Calculated properties

AsBi3S6 [Cmc21, No. 36] by HSE06+SOC => undoped Seebeck coefficient (600 K) 11 μV/K, undoped Seebeck coefficient (900 K) 28 μV/K
BaO8SeV2 [Pnma, No. 62], on the r2SCAN structure by G₀W₀@PBE => computed band gap 3.51 eV; vs experiment: band gap = 2.13 eV (powder, UV-vis diffuse reflectance)
O24P6Sn3W [R3, No. 146], at 300 K by r2SCAN => frequency below which heat is carried in 100 nm grains (90%) 226 cm-1
BiRhSe [P213, No. 198], chlorine-for-selenium substitution, in the growth that favours it most by r2SCAN with HSE06 band edges (remark: further charges may be stable) => formation energy with Fermi level at valence band top (charge +1) 0.16 eV
anatase TiO2 [I41/amd], interstitial Si, in the growth that favours it most by r2SCAN with HSE06 band edges (remark: further charges may be stable) => formation energy with Fermi level at valence band top (charge +4) -13.49 eV, formation energy with Fermi level at valence band top (charge +3) -9.92 eV, formation energy with Fermi level at valence band top (charge +2) -6.32 eV, formation energy with Fermi level at valence band top (charge +1) -2.70 eV, formation energy with Fermi level at valence band top (charge 0) 0.93 eV
Ga4Sb2SeSn [I-42m, No. 121], gallium vacancy defect by HSE06 => transition level above valence band (-1/-2) 0.61 eV, transition level below conduction band (-1/-2) 0.06 eV
AlC2Mn4Zn [P-6m2, No. 187] by r2SCAN+SOC => magnetic anisotropy constant 0.38 MJ/m³, magnetic anisotropy energy 0.054 meV per magnetic atom
IrO8P2Rb [R-3, No. 148] by r2SCAN => field gradient Vzz (Ir) 14.1 ×10²¹ V/m², field gradient's asymmetry (Ir) 0.02
NiRuSb2Ti2 [I-42d, No. 122] by GW (G₀W₀@r2SCAN) => computed band gap 0.61 eV
Sr2MnIrO6 [I4/m] by r2SCAN+U => states at Fermi level with spin-orbit coupling 0.49 per eV per atom
Al3Ir2PdY3 [P-62m, No. 189] by r2SCAN => field gradient Vzz (Ir) 32.3 ×10²¹ V/m², field gradient's asymmetry (Ir) 0.00, quadrupole coupling size (Ir) 637 MHz, highest NQR line (Ir) 318 MHz
α-NaVO3 [C2/c], at 300 K by r2SCAN => median lifetime (heat carriers along the best direction) 0.82 ps
Ba2TiS4 [P21/m], Nb on Ti's site by r2SCAN+rVV10 with HSE06 band edges (remark: further charges may be stable) => transition level above valence band (0/-1) 3.06 eV, transition level below conduction band (0/-1) 0.24 eV
H6IrNa3 [Pnma, No. 62], Mössbauer hyperfine parameters of 193Ir by r2SCAN => quadrupole splitting (Ir) 0.61 mm/s, field gradient Vzz (Ir) 3.78 ×10²¹ V/m², field gradient's asymmetry (Ir) 0.49
8H-silicon carbide by r2SCAN => vibrational free energy (1000 K) -50 meV/atom
Pb2Ti3O8 [C2/m], Al on Ti's site, site 2a at 0 0 0 by r2SCAN+rVV10 with HSE06 band edges => transition level above valence band (+1/-1) 0.29 eV
gallium vanadate [C2/m, No. 12], gallium interstitial by r2SCAN with HSE06 band edges => transition level below conduction band (+2/+1) 0.50 eV
Al2Ba3 [Cmmm, No. 65] by r2SCAN => spin polarisation of current -21 %
Au2InSr2 [C2/c, No. 15] by r2SCAN => quadrupole coupling size (Au) 396 MHz, highest NQR line (Au) 200 MHz
B2Fe3Sc [P6/mmm, No. 191] by r2SCAN+SOC => orbital moments (spins along c, B) -0.001 μB, orbital moments (spins along a, Sc) -0.014 μB, orbital moments (spins along a, B) -0.003 μB
CuPSr [P63/mmc, No. 194] by HSE06+SOC => undoped Seebeck coefficient (c, 900 K) -8 μV/K
Au2Ba2Mg [Ibam, No. 72], Mössbauer hyperfine parameters of 197Au by r2SCAN => quadrupole splitting (Au) 2.22 mm/s, field gradient Vzz (Au) 20.2 ×10²¹ V/m², field gradient's asymmetry (Au) 0.47
AlFeHfIr [F-43m, No. 216], hole carriers by HSE06+SOC => Seebeck coefficient at 300 K (doping 1e+18 per cm³) 442 μV/K, Seebeck coefficient at 300 K (doping 1e+19 per cm³) 248 μV/K, Seebeck coefficient at 300 K (doping 1e+20 per cm³) 90 μV/K, Seebeck coefficient at 300 K (doping 1e+21 per cm³) 31 μV/K
strontium orthogermanate [Pna21, No. 33], arsenic-for-germanium substitution, site 4a at 0.02 0.27 0.65, in the growth that favours it most by r2SCAN with HSE06 band edges => formation energy with Fermi level in mid gap -0.64 eV
podlesnoite (BaC2Ca2F2O6), lanthanum-for-barium substitution, in the growth that favours it most by r2SCAN with HSE06 band edges (remark: further charges may be stable) => formation energy with Fermi level in mid gap 0.61 eV
apatite-type Ba5FO12V3, molybdenum-for-vanadium substitution, in the growth that favours it most by r2SCAN with HSE06 band edges => formation energy with Fermi level in mid gap -0.96 eV
CeGaPt [Pnma, No. 62] by r2SCAN => field gradient Vzz (Pt) 33.4 ×10²¹ V/m², field gradient's asymmetry (Pt) 0.07
Al3Au2Ca2 [C2/m, No. 12] by r2SCAN => quadrupole coupling size (Au) 144 MHz, highest NQR line (Au) 73.5 MHz
AuHf2NV [P4/mmm, No. 123] by r2SCAN => field gradient Vzz (Hf) -28.1 ×10²¹ V/m², field gradient's asymmetry (Hf) 0.17, quadrupole coupling size (Hf) 2290 MHz, highest NQR line (Hf) 489 MHz
AlAuN2Ti4 [P-6m2, No. 187], Mössbauer hyperfine parameters of 197Au by r2SCAN => quadrupole splitting (Au) -3.82 mm/s, field gradient Vzz (Au) -36.0 ×10²¹ V/m², field gradient's asymmetry (Au) 0.00
Ba3Bi2MgO9 [P-3m1, No. 164], hole carriers by HSE06+SOC => highest power factor over relaxation time (300 K) 28 ×10¹⁰ W/(m K² s), highest power factor over relaxation time (600 K) 48 ×10¹⁰ W/(m K² s), highest power factor over relaxation time (900 K) 57 ×10¹⁰ W/(m K² s)
Cr2K2S6Ti [C2/m, No. 12] by r2SCAN+SOC => orbital moments (spins along [0.72 1 −0.77], Cr) -0.016 μB, orbital moments (spins along [0.76 0.24 1], Cr) -0.016 μB